Computed values

elpasolite K2NaScF6 (Fm-3m) by HSE06 hybrid DFT -> theoretical electronic band gap 9.18 eV
CrV₂Cl₆ (Pc, #7) by r2SCAN+U+rVV10 -> theoretical electronic band gap 1.28 eV
Mn2Ir (P4/mmm) by r2SCAN meta-GGA -> E_form -0.41 eV atom⁻¹
MnCr₂S₄ (Imma, #74) by r2SCAN meta-GGA -> maximum on-site magnetic moment 4.16 μB, volume magnetization μ0M 0.47 T, spin polarization ratio at the Fermi energy (absolute value) 100 %, FM stabilisation energy against the most favourable competing order -6 meV per magnetic atom; vs observed: MnCr2S4 (Fd-3m): ordered moment 4.7 μB (powder, for Mn, 4.2 K, neutron diffraction); MnCr2S4 (spinel, Fd-3m): saturation moment per atom 0.171 μB (canted Yafet-Kittel spin structure)
KVTe₂ (R3̄m, #166) by DFT (PBE) -> E_form -0.57 eV atom⁻¹
Ce₂ZnAs₄ (P4̄m2, #115) by DFT (PBE) -> density 6.77 g/cm3, formation energy with respect to competing phases 0 meV atom⁻¹, atomization energy per atom 4.00 eV atom⁻¹, density of states at the Fermi energy 1.60 per eV per atom
LiAuI2 (P-42m) by r2SCAN+D4 -> density 5.68 g/cm3
Ni₃Bi (I4/mmm, #139) by r2SCAN meta-GGA -> maximum on-site magnetic moment 1.01 μB, volume magnetization μ0M 0.00 T, spin polarization ratio at the Fermi energy (absolute value) 0.0 %, FM stabilisation energy against the most favourable competing order -2 meV per magnetic atom
GdMg₅Pt₂ (Immm, #71) by r2SCAN meta-GGA -> density 6.62 g/cm3, formation energy with respect to competing phases 40 meV atom⁻¹, atomization energy per atom 3.63 eV atom⁻¹, density of states at the Fermi energy 0.45 per eV per atom
HgPt₂I₆ (P1̄, #2), spin-paired calculation by r2SCAN+rVV10 -> volume 36.2 Å³ per atom
KFeTi₂Se₄ (R3̄m, #166) by r2SCAN meta-GGA -> density 4.97 g/cm3, atomization energy per atom 4.23 eV atom⁻¹, density of states at the Fermi energy 0.498 per eV per atom
MgBe₄CN₂ (R3̄m, #166) by DFT (PBE) -> E_form -0.72 eV atom⁻¹
NbSe₂Cl₂ (C2/m, #12) by DFT (PBE) -> volume 29.4 Å³ per atom; vs observed: NbSe2Cl2 (P-1): volume 23.68 Å³/atom (diffraction)
Ti₅SiAs₂ (Cmcm, #63) by r2SCAN meta-GGA -> density 5.54 g/cm3, formation energy with respect to competing phases 18 meV atom⁻¹, atomization energy per atom 5.15 eV atom⁻¹, density of states at the Fermi energy 0.86 per eV per atom
Fe₃Ge₂As (P6/mmm, #191) by r2SCAN meta-GGA -> total magnetic moment per atom 0.00 μB/atom
MnSnO₄ (Cmmm, #65) by r2SCAN+U -> maximum on-site magnetic moment 2.65 μB, volume magnetization μ0M 0.00 T, FM stabilisation energy against the most favourable competing order -4 meV per magnetic atom
CoNiB (Fmmm, #69) by r2SCAN meta-GGA -> volume 8.6 Å³ per atom
KSnP (P6₃mc, #186) by HSEsol -> total magnetic moment per atom 0.00 μB/atom
SrCaTiO₄ (Cmcm, #63) by HSE06 hybrid DFT -> theoretical electronic band gap 5.53 eV
Cu₂MnFeS₄ (I4̄2m, #121) by r2SCAN meta-GGA -> volume 18.6 Å³ per atom
BaLaTl₂ (Fm3̄m, #225) by r2SCAN+rVV10 -> volume 34.0 Å³ per atom
BaAg₂SnSe₄ (I222, #23) by r2SCAN+rVV10 -> volume 27.8 Å³ per atom; vs observed: volume 27.81 Å³/atom (298 K, diffraction)
NaTl₂ScF₆ (Fm3̄m, #225) by DD-r2SCANH with spin-orbit coupling -> difference between the lowest direct and fundamental band gaps (E_dir − Eg) in DD-r2SCANH 0.00 eV
Cs₂BiCuCl₆ (R3̄m, #166) by r2SCAN+rVV10 -> E_form -1.61 eV atom⁻¹
MgAgSb (P4/mmm, #123) by r2SCAN meta-GGA -> total magnetic moment per atom 0.00 μB/atom
Heusler LiAg₂Sn by the RPA on formation and cohesion (on PBEsol's orbitals) (remark: from white Sn) -> RPA formation energy -0.24 eV atom⁻¹
Eu2Pd4PtAu (P4/mmm) by r2SCAN meta-GGA -> volume 18.2 Å³ per atom
AgCuS (Cmcm, #63) by r2SCAN meta-GGA -> clamped-ion permittivity ε∞ computed with the r2SCAN functional 9.99
GdB6 (Pm-3m) by DFT (PBE) -> density 5.30 g/cm3, formation energy with respect to competing phases -24 meV atom⁻¹, atomization energy per atom 6.34 eV atom⁻¹, density of states at the Fermi energy 0.25 per eV per atom; vs observed: density 5.309 g/cm³
Cs2HfS3 (C2/m) by r2SCANh -> theoretical direct gap Eg^dir 3.04 eV, theoretical band gap in the presence of spin-orbit coupling 3.03 eV, density 3.94 g/cm3, formation energy with respect to competing phases 90 meV atom⁻¹
zinc blende CoO (F4̄3m, #216) by HSE06 hybrid DFT -> volume 11.8 Å³ per atom; vs observed: CoO (Fm-3m): volume 9.71 Å³/atom (diffraction)
Na₂SO₄ (I4̄, #82) by DFT (PBE) -> volume 16.4 Å³ per atom; vs observed: Na2SO4 (Cmcm): volume 12.57 Å³/atom (diffraction)